DFT results

Compound & Space group & System & expt. & Method & Volume [Å³ per atom] \\
\hline
ordered Ge$_{1.5}$Si$_{1.5}$N$_4$ & P$\bar{6}$, no. 174 & - & - & DFT (PBEsol) & 11.4 \\
AgNO3 & R-3c & - & AgNO3 (Pbca): volume 12.97 Å³/atom (diffraction) & SevenNet-l3i5 (machine-learned potential) & 9.7 \\
Ti-Mo-Rh-Co compound TiMoRhCo & Pmmm, no. 47 & at 7.5 GPa & - & PET-OMat-S (machine-learned potential) & 13.4 \\
HfTiN2 & P4/mmm & +1.5% biaxial strain in the (001) plane & - & PET-OMat-S (machine-learned potential) & 11.0 \\